Calculated properties

Formula & Space group & Case & Theory & Remark & V/N [Å³/atom] & expt. \\
\hline
C2HgN2 & I-42d & at 4 GPa & HSE06+D3 & - & 17.1 & C2HgN2 (I-42d) at ambient pressure: volume = 20.90 Å³/atom (diffraction) \\
CrCo$_{3}$ & I4/mmm & (001) in-plane biaxial strain of -0.5% & GGA-PBEsol & doubtful & 10.2 & - \\
TiMo$_{2}$Si$_{3}$Ge$_{3}$ & C2 & uniaxial strain ε = +1.2% along [010] & r²SCAN & - & 14.5 & - \\
Mn3Pd4In & I4/mmm & at 2 GPa & GGA-PBEsol & not the ground state & 14.8 & - \\